{"compound": "calcium telluride (CaTe)", "space_group": "P63/mmc", "system": "+1% [1-100] uniaxial strain", "observed": "unstrained CaTe (Fm-3m): volume 31.93 Å³/atom (diffraction)", "method": "DFT (r2SCAN)", "volume [Å³/atom]": 33}
{"compound": "Cd5SSe3Te", "space_group": "R3m", "method": "DFT (PBEsol)", "remark": "without LO-TO splitting", "top zone-centre optical mode [cm⁻¹]": 273}